Calculations on S2 Sc4 Si1 (130) (space group Cmcm) with r2SCAN meta-GGA yield an electron work function of 3.4 eV. With r2SCAN meta-GGA, we obtain for ZrAl3-type Pd3In (114) an electron work function of 4.8 eV. With r2SCAN meta-GGA, we obtain for chromium gallium carbide (10-10) (space group P6_3/mmc) an electron work function of 4.5 eV. Calculations on the (001) surface of LaFeSi (space group P4/nmm) with r2SCAN meta-GGA yield an electron work function of 2.1 eV. When LaFeSi (P4/nmm) is measured, the work function is 3.2 eV (powder). With r2SCAN meta-GGA, we obtain for Pd1 Tl2 (211) (space group I4/mcm) an electron work function of 3.8 eV. Calculations on N2 Sn3 Sr9 (01-12) (space group P-3m1) with r2SCAN meta-GGA yield an electron work function of 2.3 eV. Calculations on Co2 Fe1 Sc1 (10-11) (space group R-3m) with r2SCAN meta-GGA yield an electron work function of 3.3 eV. Calculations on Ni2 Pr1 Sn2 (105) (space group I4/mmm) (non-spin-polarized) with r²SCAN+rVV10 yield an electron work function of 3.8 eV. Calculations on La2 O7 Pt2 (211) (space group Fd-3m) with r2SCAN meta-GGA yield an electron work function of 4.8 eV. Calculations on Ca1 Ge2 Mn2 (001) (space group I4/mmm) with r2SCAN meta-GGA yield an electron work function of 2.6 eV. Calculations on Ca1 In4 Ni1 (112) (space group Cmcm) (non-spin-polarized) with r²SCAN+rVV10 yield an electron work function of 4.0 eV. Calculations on Al2 C1 Ti6 (20-21) (space group P-3m1) with r2SCAN meta-GGA yield an electron work function of 4.1 eV. With r2SCAN meta-GGA, we obtain for Co2 Ge3 (100) (space group C2/c) an electron work function of 4.6 eV. With r2SCAN meta-GGA, we obtain for Ir3Ge7-type molybdenum antimonide (111) an electron work function of 4.5 eV. With r2SCAN meta-GGA, we obtain for Au6 Ge3 Sr2 (01-12) (space group R-3c) an electron work function of 4.3 eV. Calculations on La3 Sb5 Zr1 (21-30) (space group P6_3/mcm) with r²SCAN+rVV10 yield an electron work function of 3.5 eV. Calculations on Ag3 Mn2 O4 S4 Sr4 (001) (space group Ibam) with r2SCAN meta-GGA yield an electron work function of 4.7 eV. With r2SCAN meta-GGA, we obtain for Ir1 O4 Pd1 (10-2) (space group P2/m) an electron work function of 6.2 eV. Calculations on the (001) surface of HfAg (space group P4/nmm) with r2SCAN meta-GGA yield an electron work function of 4.2 eV. With r²SCAN+rVV10, we obtain for Li3 Sn4 Zn2 (10-10) (space group P6_3/mmc) an electron work function of 3.9 eV. With r2SCAN meta-GGA, we obtain for the (40-1) surface of TiW4 (space group C2/m) an electron work function of 4.8 eV. Calculations on Ba4 Bi5 Sn2 (210) (space group P2/m) with r²SCAN+rVV10 yield an electron work function of 3.5 eV. With r2SCAN meta-GGA, we obtain for the (20-1) surface of Cr5Se8 (space group C2/m) an electron work function of 5.6 eV. With r2SCAN meta-GGA, we obtain for Au1 Li4 Mg1 (11-20) (space group P6/mmm) an electron work function of 3.5 eV. Calculations on C4 Nb4 Sc1 (31-2) (space group C2/m) with r2SCAN meta-GGA yield an electron work function of 3.8 eV. With r2SCAN meta-GGA, we obtain for the (213) surface of MnFeGa2 (space group I4/mmm) an electron work function of 4.4 eV. With r2SCAN meta-GGA, we obtain for Ca1 In2 Pt1 (010) (space group Cmcm) an electron work function of 3.0 eV. With r²SCAN+rVV10, we obtain for Rb1 Sn2 Tl2 (105) (space group I4/mmm) an electron work function of 3.5 eV. Calculations on Mo1 Ta6 (20-3) (space group C2/m) with r2SCAN meta-GGA yield an electron work function of 4.8 eV. With r2SCAN meta-GGA, we obtain for C2 Cr1 Sc1 (10-12) (space group P6_3/mmc) an electron work function of 3.6 eV. Calculations on Be2 Co1 (010) (space group Cmcm) (non-spin-polarized) with r2SCAN meta-GGA yield an electron work function of 5.0 eV. With r²SCAN+rVV10, we obtain for the (118) surface of SrCdBi2 (space group I4/mmm) an electron work function of 3.6 eV.